Simulation summary

According to PBE, MoCr2Sn6 (C222) has a volume per atom of 20.7 A^3/atom. According to MACE-MPA-0 (machine-learned potential), zirconium cobalt trihydride (ZrCoH3) (Cmcm) (-1.5% biaxial strain in the (001) plane) has a volume per atom of 7.7 A^3/atom. According to LDA, niobium monophosphide (NbP) (I41md) has a volume per atom of 15.3 A^3/atom. According to PBEsol, PbSnTe2 (P4/mmm) has a volume per atom of 32.3 A^3/atom. According to PBEsol, FeCo3 (Cmmm) (+1.5% uniaxial strain along [001]) has a volume per atom of 10.8 A^3/atom. According to optB88-vdW, MnZnO2 (Pmc21) (-1% biaxial strain in the (001) plane) has a volume per atom of 12.7 A^3/atom. At the PBEsol level, ordered InTe0.25Se0.25S0.5 (Pm) (-1.5% biaxial strain in the (001) plane) shows a volume per atom of 25.4 A^3/atom. Measurements on unstrained FeB2 (P6/mmm) find a volume of 8.12 Å³/atom (diffraction). According to r2SCAN, iron diboride (FeB2) (Pnma) (-1% biaxial strain in the (010) plane) has a volume per atom of 7.0 A^3/atom. According to PBE, InAlO3 (P63/mmc) (at 6 GPa) has a volume per atom of 10.9 A^3/atom. At the MACE-MPA-0 (machine-learned potential) level, PdCuCoSn (F-43m) (at 5 GPa) shows a volume per atom of 14.5 A^3/atom. At the PBE level, ordered Mg0.5Zn0.5Se (P3m1) shows a volume per atom of 25.3 A^3/atom. When Ni (Fm-3m) at ambient pressure is measured, the volume is 10.94 Å³/atom (293 K, diffraction). At the ADP (force field) level, nickel (Ni) (Fm-3m) (at 6 GPa) shows a volume per atom of 10.6 A^3/atom. At the Stillinger-Weber (force field) level, Cd2ZnSe3 (I-4m2) (-2% biaxial strain in the (001) plane) shows a volume per atom of 25.4 A^3/atom. At the GFN1-xTB (tight binding) level, InGa2N3 (Cm) (-3% uniaxial strain along [010]) shows a volume per atom of 14.0 A^3/atom. As measured, unstrained BiTe (P-3m1) has a volume of 33.89 Å³/atom (diffraction). At the PET-OMat-S+D3(BJ) (machine-learned potential) level, BiTe (P-3m1) (-1% biaxial strain in the (0001) plane) shows a volume per atom of 33.6 A^3/atom. At the rev-vdW-DF2 level, TaMoSe2Te2 (P-6m2) (+1.2% uniaxial strain along [1-100]) shows a volume per atom of 23.7 A^3/atom. In the lab, unstrained Cs2SnI6 (Fm-3m) shows a volume of 43.67 Å³/atom (293 K, diffraction). At the PBE level, vacancy-ordered double perovskite cesium hexaiodostannate(IV) (-0.5% biaxial strain in the (110) plane) shows a volume per atom of 48.2 A^3/atom. According to vdW-DF-cx, SnGeSi4O12 (C2) has a volume per atom of 12.7 A^3/atom. According to PET-MAD-S 1.6 (machine-learned potential), Cd2SeTe (P-4m2) (+2% biaxial strain in the (001) plane) has a volume per atom of 32.3 A^3/atom. According to PBEsol, Ba2TiSnO6 (Fm-3m) (at 3 GPa) has a volume per atom of 13.0 A^3/atom. In the lab, LuAuSn (F-43m) at ambient pressure shows a volume of 23.58 Å³/atom (diffraction). At the MACE-MPA-0 (machine-learned potential) level, half-Heusler LuAuSn (at 2 GPa) shows a volume per atom of 23.9 A^3/atom. At the PBEsol level, Fe2Ni (I4/mmm) (at 3 GPa) shows a volume per atom of 10.7 A^3/atom. At the PBEsol level, YNbCoAu (Amm2) (-1.5% uniaxial strain along [001]) shows a volume per atom of 18.1 A^3/atom. According to PBEsol, ordered Ge0.25Si0.75O2 (C2) has a volume per atom of 14.8 A^3/atom.